## tetragonal Ag3Zr2 (P4/nmm)
r²SCAN results
volume: 19.3 Å³ per atom

## tetragonal Sn2InI5(100) surface (I4/mcm)
r2SCAN+rVV10 results
E_surf: 0.22 J m⁻²

## MgMnP2O7 (C2), temperature: 300, mass of: Mg, mass: 300.0
Boltzmann equation in r2SCAN+U, with Mg's mass set to 300 results
r2SCAN+U BTE mode-averaged phonon linewidth normalized by frequency at 300 K with mass substitution on one element: 7.47 %
off-diagonal fraction of the phonon thermal conductivity at 300 K in an r2SCAN+U BTE calculation with the mass of one atomic species changed: 24.12 %
relative contribution of four-phonon processes to the scattering of heat-carrying modes at 300 K, from the r²SCAN+U Boltzmann transport equation with the atomic mass of one element modified: 22.8 %
mean free path above which phonons carry half of the heat at 300 K (Boltzmann transport equation, r²SCAN+U, altered mass for one element): 2.1 nm

## Na2WO4 (Fd-3m), (100) surface
r²SCAN results
valence band maximum below the vacuum level: 6.69 eV

## 1T-HfS2 (P-3m1), temperature: 300, mass of: Hf, mass: 72.6
Boltzmann equation in r2SCAN+rVV10, with Hf's mass set to 72.6 results
relative coherence contribution to the lattice thermal conductivity at 300 K (BTE, r2SCAN, one element's mass changed): 0.61 %
four-phonon contribution to the total scattering rate of heat-carrying phonons at 300 K with one element's mass modified (BTE, r2SCAN): 5.4 %
phonon mean free path at 50% cumulative lattice thermal conductivity at 300 K (BTE, r2SCAN, one element's mass changed): 86.1 nm
r2SCAN phonon thermal conductivity in the a direction at 300 K from Boltzmann transport theory with one element's mass artificially altered: 23.77 W m⁻¹ K⁻¹
b-direction κph at 300 K from the Peierls–Boltzmann equation at the r²SCAN level, with one element assigned a different atomic mass: 23.77 W m⁻¹ K⁻¹
c-axis lattice thermal conductivity at 300 K from the Boltzmann transport equation in r2SCAN with the atomic mass of one element altered: 3.81 W m⁻¹ K⁻¹

## Cu3RuO6 (R-3), (12-32) surface
r²SCAN results
E_surf: 0.74 J m⁻²

## D03 Mn3Si
r²SCAN results
volume: 11.3 Å³ per atom
expt.: volume 11.67 Å³/atom (diffraction)

## tetragonal Bi5In4Ba5 (P4nc)
r2SCAN+rVV10 results
mass per unit volume: 7.15 g/cc
E_hull (compound itself excluded from the hull): 9 meV/atom
cohesive energy: 3.31 eV atom⁻¹
density of states at the Fermi level: 0.61 per eV per atom

## hexagonal YLuO3 (P63/mmc)
r²SCAN results
mass per unit volume: 7.08 g/cc
E_hull (compound itself excluded from the hull): 75 meV/atom
cohesive energy: 7.18 eV atom⁻¹

## monoclinic Zn6Rh (C2/c)
r²SCAN results
width of the hyperbolic energy window: 0.00 eV
chroma in the L*a*b* color space: 2
CIELAB lightness: 78
a*: 1
b*: -1
minimum ħω_p over polarizations: 4.90 eV

## tetradymite-type Bi2Te2Se (R-3m), temperature: 600, bands: hse06, carriers: electrons, doping: 19
phonons at Γ and the response to a field (r2SCAN+rVV10) results
static dielectric constant εs (AMSET input): 60.2
effective polar-optical-phonon (POP) energy: 18 meV

## tetragonal GaHg2AgS4 (I-42m)
r²SCAN results
enthalpy of formation: -0.42 eV atom⁻¹